DFT results

Calculations on AlGaPSb (P3m1) (+2.25% shear strain between [1-100] and [0001]) with PBE yield a calculated Eg of 0.0 eV. With WC, we obtain for NaCl-type magnesium telluride (+1.5% biaxial strain in the (001) plane, other dimensions held) a calculated Eg of 0.4 eV. In the lab, unstrained MgTe (phase not stated) shows a band gap of 3.5 eV (approximate value). With HSE06@PBE, we obtain for MoWSe4 (P-6m2) (+1% biaxial strain in the (0001) plane) a calculated Eg of 1.3 eV. Experiment gives Mo0.5W0.5Se2 (monolayer, P63/mmc) an optical gap of 1.65 eV (monolayer, 12 K, photoluminescence). With r2SCAN, we obtain for Sr2HfSnO6 (P4/mmm) a calculated Eg of 3.5 eV.